DFT (r2SCAN) gives pyrite platinum diphosphide a wavenumber of the most intense infrared band of 299 1/cm, an integrated intensity of the strongest infrared absorption band of 378 km/mol, a total IR intensity of 742 km/mol and a wavenumber of the highest-lying longitudinal polar phonon of 384 1/cm.
r2SCAN with spin–orbit coupling gives holes in IrSbTe (P213) (remark: The undoped crystal's own electrons and holes change the coefficient by 10 μV/K or more up to 10¹⁸ per cm³ at 900 K, and the second set's often at heavier doping and lower temperature too. Those values hang on the gap, and on giving electrons and holes the same relaxation time. r2SCAN usually makes a gap too narrow. HSE06 gives these bands a gap of 1.22 eV) a Seebeck coefficient S at T = 600 K and doping concentration 1e+18 cm⁻³ of 676 μV/K, a Seebeck coefficient S at T = 600 K and doping concentration 1e+19 cm⁻³ of 479 μV/K, a Seebeck coefficient S at T = 600 K and doping concentration 1e+20 cm⁻³ of 286 μV/K and a Seebeck coefficient S at T = 600 K and doping concentration 1e+21 cm⁻³ of 116 μV/K.
In the lab, RbZn(SO4)Cl (P21/c) shows a volume of 18.04 Å³/atom (diffraction). DFT (r2SCAN) predicts that RbZn(SO4)Cl (P21/c) has an atomic volume of 18 Å³ per atom.
DFT (r2SCAN) gives CaSnWO6 (P-31c) (at 600 K) a 50% thermal conductivity accumulation frequency at 100 nm grain size of 61 1/cm and a 90% thermal conductivity accumulation frequency at 100 nm grain size of 225 1/cm.
DFT (r2SCAN) predicts that Ta3Si (P42/n) (at 300 K) has a frequency at 50% cumulative lattice thermal conductivity of 64 1/cm and a frequency at 90% cumulative lattice thermal conductivity of 129 1/cm.
r2SCAN with spin–orbit coupling gives holes in RhSbO4 (I41md) (remark: The undoped crystal's own electrons and holes change the coefficient by 10 μV/K or more up to 10¹⁸ per cm³ at 600 K and up to 10²⁰ at 900 K, and the second set's often at heavier doping and lower temperature too. Those values, of which some even have their sign reversed, hang on the gap, and on giving electrons and holes the same relaxation time. r2SCAN usually makes a gap too narrow. HSE06 gives these bands a gap of 1.98 eV) a Seebeck coefficient S at T = 300 K and doping concentration 1e+18 cm⁻³ of 720 μV/K, a Seebeck coefficient S at T = 300 K and doping concentration 1e+19 cm⁻³ of 522 μV/K, a Seebeck coefficient S at T = 300 K and doping concentration 1e+20 cm⁻³ of 327 μV/K and a Seebeck coefficient S at T = 300 K and doping concentration 1e+21 cm⁻³ of 155 μV/K.
DFT (r2SCAN) predicts that FrCaH3 (Pm-3m) (remark: without LO-TO splitting) has a top zone-centre optical mode of 957 1/cm.
r2SCAN+U predicts that BaYFeO4 (Pnma) has a root-mean-square displacement of barium atoms along a at 298 K of 0.083 angstrom, a Ba rms displacement from equilibrium along b, ⟨u_b²⟩^(1/2), at 298 K of 0.076 angstrom, an rms displacement of Ba along c at 298 K of 0.082 angstrom, a root-mean-square displacement of yttrium atoms along a at 298 K of 0.064 angstrom, an Y rms displacement from equilibrium along b, ⟨u_b²⟩^(1/2), at 298 K of 0.060 angstrom and an rms displacement of Y along c at 298 K of 0.062 angstrom.
r2SCAN with spin–orbit coupling gives holes in YCo(CN)6 (P63/mmc) (remark: The holes are so heavy that they may hop rather than move in bands, which the calculation assumes) a Seebeck coefficient S at T = 600 K and doping concentration 1e+18 cm⁻³ of 776 μV/K, a Seebeck coefficient S at T = 600 K and doping concentration 1e+19 cm⁻³ of 578 μV/K, a Seebeck coefficient S at T = 600 K and doping concentration 1e+20 cm⁻³ of 379 μV/K and a Seebeck coefficient S at T = 600 K and doping concentration 1e+21 cm⁻³ of 182 μV/K.
r2SCAN+rVV10 predicts that BaIn2Te4 (P4/nbm) (at 300 K) has a lattice contribution to the thermal conductivity along a within one grain of size 100 nm of 0.88 W/mK, a lattice thermal conductivity along the b axis within a single 100 nm grain of 0.88 W/mK and an intragrain lattice thermal conductivity along c for a grain size of 100 nm of 1.5 W/mK.
DFT (r2SCAN) predicts that Sr2Pt3O8 (R-3m) has a clamped-ion dielectric permittivity ε(∞) of 5.13, a phonon contribution to the static permittivity of 3.63, a refractive index (RI) of 2.27, a refractive index anisotropy (Δn) of 0.548, a reflectance in the transparent region below the gap of 0.150 and an electronic polarisability of 25.7 Å³ per formula unit.
DFT (r2SCAN) gives TiNbP (Pnma) a phonon energy at which the cumulative resistivity at 77 K reaches 50% of its total of 20 meV.
hybrid DFT (HSE06) gives Zn2GaAsO6 (C2/c) a clamped-ion dielectric permittivity ε(∞) of 3.69, a refractive index (RI) of 1.92, a refractive index anisotropy (Δn) of 0.071, a reflectance in the transparent region below the gap of 0.099 and an electronic polarisability of 11.8 Å³ per formula unit.
HSE06 with spin–orbit coupling predicts that n-type conduction in Cu2CdSnTe4 (I-42m) has a Seebeck coefficient S at T = 300 K and doping concentration 1e+18 cm⁻³ of -371 μV/K, a Seebeck coefficient S at T = 300 K and doping concentration 1e+19 cm⁻³ of -183 μV/K and a Seebeck coefficient S at T = 300 K and doping concentration 1e+20 cm⁻³ of -57 μV/K.
r2SCAN+U gives MnAlCrO4 spinel (Imma) a square root of the per-axis mean-square displacement (MSD) of Mn at 0 K of 0.041 angstrom, a square root of the per-axis mean-square displacement (MSD) of Al at 0 K of 0.043 angstrom, a square root of the per-axis mean-square displacement (MSD) of Cr at 0 K of 0.036 angstrom and a square root of the per-axis mean-square displacement (MSD) of O at 0 K of 0.050 angstrom.
DFT (r2SCAN) predicts that A15 Nb3Ir has a vibrational Helmholtz energy A_vib at 50 K of 31 meV/atom, a vibrational Helmholtz energy A_vib at 100 K of 27 meV/atom, a vibrational Helmholtz energy A_vib at 200 K of 9 meV/atom, a vibrational Helmholtz energy A_vib at 298 K of -20 meV/atom, a vibrational Helmholtz energy A_vib at 600 K of -151 meV/atom and a vibrational Helmholtz energy A_vib at 1000 K of -386 meV/atom.